Measurements on unstrained ZnS (8H, P63mc) find a = 3.82, c = 24.96 Å. Measurements on unstrained ZnS (phase not stated) find a density of 4.087 g/cm³ (298 K). At the PBEsol level, 8H-ZnS (P63mc) (-3% biaxial strain in the (0001) plane) shows a cell length a of 3.674 Å, a unit-cell edge length c of 25.27 Å, a calculated density of 4.382 g/cm³, a nearest-neighbor distance averaged over all atoms of 2.286 Å, a smallest first-neighbour distance of sulfur of 2.286 Å and a longest S–neighbour distance in the first coordination sphere of 2.308 Å. According to PBE, ZrTi2N3 (P-3m1) (+1.5% uniaxial strain along [0001]) has a cell length a of 3.078 Å, a unit-cell edge length c of 7.679 Å, a calculated density of 6.035 g/cm³, a nearest-neighbor distance averaged over all atoms of 2.170 Å, a smallest first-neighbour distance of nitrogen of 2.149 Å and a longest N–neighbour distance in the first coordination sphere of 2.268 Å. According to PBE, Pb2ZrTiO6 (P4mm) (-3% biaxial strain in the (001) plane) has a cell length a of 5.490 Å, a unit-cell edge length c of 4.891 Å, a calculated density of 7.316 g/cm³, a nearest-neighbor distance averaged over all atoms of 2.022 Å, a smallest first-neighbour distance of oxygen of 1.743 Å and a longest O–neighbour distance in the first coordination sphere of 2.088 Å. In experiments on K2TaCl6 (Fm-3m), a = 9.978 Å (single crystal, 298 K, single-crystal X-ray diffraction). In experiments on K2TaCl6 (phase not stated), the density is 3.017 g/cm³. At the PBEsol level, cubic K2TaCl6 (Fm-3m) shows a cell length a of 9.765 Å, a calculated density of 3.365 g/cm³ and a nearest-neighbor distance averaged over all atoms of 2.628 Å. According to r2SCAN, tetragonal CuNi3Zn4 (I4/mmm) (ε_biax = +1.6% in the (001) plane) has a cell length a of 5.393 Å, a unit-cell edge length c of 6.539 Å, a calculated density of 8.751 g/cm³, a nearest-neighbor distance averaged over all atoms of 2.512 Å, a smallest first-neighbour distance of copper of 2.512 Å and a longest Cu–neighbour distance in the first coordination sphere of 2.697 Å. At the PBEsol level, cubic BaCaTi2O6 (Fm-3m) shows a cell length a of 7.839 Å, a calculated density of 5.089 g/cm³, a nearest-neighbor distance averaged over all atoms of 2.122 Å, a smallest first-neighbour distance of barium of 2.772 Å and a longest Ba–neighbour distance in the first coordination sphere of 2.772 Å. According to PBE+U, Li3Cr2SbO6 (C2/m) has a cell length a of 5.710 Å, a b-axis lattice constant of 8.995 Å, a unit-cell edge length c of 5.512 Å and a cell angle beta (conventional cell) of 116.4 degrees. At the PBE level, monoclinic InGa3O6 (Cm) (-2% strain applied along the [001] axis) shows a cell length a of 12.72 Å, a b-axis lattice constant of 3.162 Å, a unit-cell edge length c of 6.024 Å, a calculated density of 5.920 g/cm³, a nearest-neighbor distance averaged over all atoms of 1.932 Å and a smallest first-neighbour distance of indium of 2.016 Å. At the PBEsol level, orthorhombic Mg5ZnO6 (Cmmm) (ε_biax = +1% in the (001) plane) shows a cell length a of 4.264 Å, a b-axis lattice constant of 12.79 Å, a unit-cell edge length c of 4.192 Å, a calculated density of 4.109 g/cm³, a nearest-neighbor distance averaged over all atoms of 2.096 Å and a smallest first-neighbour distance of zinc of 2.096 Å. At the r2SCAN level, orthorhombic CuGaSiO4 (I212121) (at 3 GPa) shows a cell length a of 6.638 Å, a b-axis lattice constant of 6.768 Å, a unit-cell edge length c of 6.889 Å, a calculated density of 4.836 g/cm³, a nearest-neighbor distance averaged over all atoms of 1.711 Å and an average nearest-neighbor distance at the 4-coordinate Ga site of 1.853 Å. According to PBE, monoclinic Fe3CoNi2 (C2/m) (ε_biax = +3% in the (001) plane) has a cell length a of 8.101 Å, a b-axis lattice constant of 3.710 Å, a unit-cell edge length c of 9.889 Å, a calculated density of 8.226 g/cm³, a nearest-neighbor distance averaged over all atoms of 2.465 Å and a smallest first-neighbour distance of nickel of 2.469 Å. According to PBE, ScIn2AlN4 (P4mm) has a cell length a of 3.217 Å, a unit-cell edge length c of 9.053 Å, a calculated density of 6.339 g/cm³, a nearest-neighbor distance averaged over all atoms of 2.130 Å, a smallest first-neighbour distance of scandium of 2.063 Å and a longest Sc–neighbour distance in the first coordination sphere of 2.406 Å. According to PBEsol, tetragonal Hf5Co4Ni (P4/mmm) has a cell length a of 3.114 Å, a unit-cell edge length c of 15.49 Å, a calculated density of 13.12 g/cm³, a nearest-neighbor distance averaged over all atoms of 2.685 Å, a smallest first-neighbour distance of cobalt of 2.672 Å and a longest Co–neighbour distance in the first coordination sphere of 2.706 Å. At the r2SCAN level, cubic ThFe2 (Fd-3m) (at 12 GPa) shows a cell length a of 7.231 Å, a calculated density of 12.08 g/cm³, a nearest-neighbor distance averaged over all atoms of 2.704 Å, a smallest first-neighbour distance of iron of 2.557 Å, a longest Fe–neighbour distance in the first coordination sphere of 2.557 Å and a dilatation ΔV/V of -9.629 %. At the PBEsol level, cubic SrHF (F-43m) shows a cell length a of 5.772 Å, a calculated density of 3.718 g/cm³, a nearest-neighbor distance averaged over all atoms of 2.499 Å, a smallest first-neighbour distance of strontium of 2.499 Å and a longest Sr–neighbour distance in the first coordination sphere of 2.499 Å. According to r2SCAN, trigonal CdZn2Se3 (P3m1) (+1% strain applied along the [11-20] axis) has a cell length a of 4.094 Å, a unit-cell edge length c of 20.34 Å, a calculated density of 5.361 g/cm³, a nearest-neighbor distance averaged over all atoms of 2.485 Å, a smallest first-neighbour distance of cadmium of 2.604 Å and a longest Cd–neighbour distance in the first coordination sphere of 2.643 Å. At the PBE level, a nanosheet of Mo2ReS5Se shows a cell length a of 3.287 Å, a b-axis lattice constant of 16.70 Å, a nearest-neighbor distance averaged over all atoms of 2.411 Å, a thickness t measured between outermost atomic centres of 3.249 Å, a smallest first-neighbour distance of selenium of 2.546 Å and a longest Se–neighbour distance in the first coordination sphere of 2.549 Å. At the PBE level, CrZn2Te3 (Imm2) (at 3 GPa) shows a cell length a of 4.225 Å, a b-axis lattice constant of 12.91 Å, a unit-cell edge length c of 6.181 Å, a calculated density of 5.572 g/cm³, a nearest-neighbor distance averaged over all atoms of 2.625 Å and a smallest first-neighbour distance of tellurium of 2.619 Å. In the lab, ZrCoBi (F-43m) shows a = 6.174 Å (polycrystal, X-ray diffraction). According to PBEsol, ZrCoBi (F-43m) has a cell length a of 6.140 Å, a calculated density of 10.30 g/cm³, a nearest-neighbor distance averaged over all atoms of 2.659 Å, a smallest first-neighbour distance of bismuth of 2.659 Å and a longest Bi–neighbour distance in the first coordination sphere of 2.659 Å. At the r2SCAN level, cubic Cd2LiGe (F-43m) (at 3 GPa) shows a cell length a of 6.669 Å, a calculated density of 6.815 g/cm³, a nearest-neighbor distance averaged over all atoms of 2.888 Å, a smallest first-neighbour distance of lithium of 2.888 Å, a longest Li–neighbour distance in the first coordination sphere of 2.888 Å and a dilatation ΔV/V of -4.895 %. According to LDA, orthorhombic WCrSi4 (Cmmm) (ε_biax = +1.6% in the (001) plane) has a cell length a of 4.499 Å, a b-axis lattice constant of 7.763 Å, a unit-cell edge length c of 4.394 Å, a calculated density of 7.534 g/cm³, a nearest-neighbor distance averaged over all atoms of 2.531 Å and a smallest first-neighbour distance of silicon of 2.504 Å. According to PBE, cubic Lu6Cr6Mn17 (Fm-3m) has a cell length a of 11.90 Å. According to PBEsol, monoclinic TaNbAl6 (C2/m) (at 8 GPa) has a cell length a of 9.184 Å, a b-axis lattice constant of 3.761 Å, a unit-cell edge length c of 7.523 Å, a calculated density of 6.104 g/cm³ and a nearest-neighbor distance averaged over all atoms of 2.658 Å. According to PBE+D3(BJ), trigonal Hf3S3Te2Se (P31m) (-2% strain applied along the [11-20] axis) has a cell length a of 6.417 Å, a unit-cell edge length c of 6.204 Å, a calculated density of 7.338 g/cm³, a nearest-neighbor distance averaged over all atoms of 2.611 Å, a smallest first-neighbour distance of sulfur of 2.516 Å and a longest S–neighbour distance in the first coordination sphere of 2.538 Å. In experiments on CuAsS (Pnma), a = 11.347, b = 3.753, c = 5.453 Å (298 K, diffraction, on the paper's own axes). In experiments on CuAsS (lautite, Pna21), the density is 4.9 g/cm³ (measured). At the r2SCAN level, lautite (CuAsS) shows a cell length a of 11.34 Å, a b-axis lattice constant of 3.770 Å, a unit-cell edge length c of 5.408 Å, a calculated density of 4.901 g/cm³, a nearest-neighbor distance averaged over all atoms of 2.269 Å and a smallest first-neighbour distance of copper of 2.276 Å. According to PBE+D3(BJ), hexagonal WSSe (P-6m2) has a cell length a of 3.215 Å, a unit-cell edge length c of 24.92 Å, a calculated density of 8.779 g/cm³ and a nearest-neighbor distance averaged over all atoms of 2.463 Å. According to PBEsol, tetragonal La2FeCoSi2 (P-4m2) (ε_biax = -0.75% in the (001) plane) has a cell length a of 3.954 Å, a unit-cell edge length c of 7.279 Å, a calculated density of 6.548 g/cm³, a nearest-neighbor distance averaged over all atoms of 2.530 Å, a smallest first-neighbour distance of iron of 2.286 Å and a longest Fe–neighbour distance in the first coordination sphere of 2.286 Å. At the PBE level, hexagonal LiY4Cr3Sn4 (P63mc) shows a cell length a of 9.482 Å and a unit-cell edge length c of 7.195 Å. At the PBE level, monoclinic Ga3AlN4 (Cm) (Cm configuration, 33% heteroatomic pairs) shows a cell length a of 10.58 Å, a b-axis lattice constant of 3.191 Å, a unit-cell edge length c of 11.05 Å, a calculated density of 5.283 g/cm³, a nearest-neighbor distance averaged over all atoms of 1.938 Å and a cell angle beta (conventional cell) of 100.1 degrees. According to PBE, rhombohedral Ga5Al2P2As5 (R3m) has a cell length a of 4.012 Å, a unit-cell edge length c of 68.80 Å, a calculated density of 4.357 g/cm³, a nearest-neighbor distance averaged over all atoms of 2.441 Å, a smallest first-neighbour distance of aluminum of 2.429 Å and a longest Al–neighbour distance in the first coordination sphere of 2.482 Å. According to PBE, rhombohedral K2LiOs2O6 (R-3) (-0.8% strain applied along the [0001] axis) has a cell length a of 5.449 Å, a unit-cell edge length c of 18.26 Å, a calculated density of 5.959 g/cm³, a nearest-neighbor distance averaged over all atoms of 2.162 Å, a smallest first-neighbour distance of oxygen of 2.002 Å and a longest O–neighbour distance in the first coordination sphere of 2.009 Å. According to PBEsol, rhombohedral In2Al3P2As3 (R3m) has a cell length a of 4.071 Å, a unit-cell edge length c of 49.87 Å, a calculated density of 4.157 g/cm³, a nearest-neighbor distance averaged over all atoms of 2.439 Å, a smallest first-neighbour distance of aluminum of 2.357 Å and a longest Al–neighbour distance in the first coordination sphere of 2.479 Å.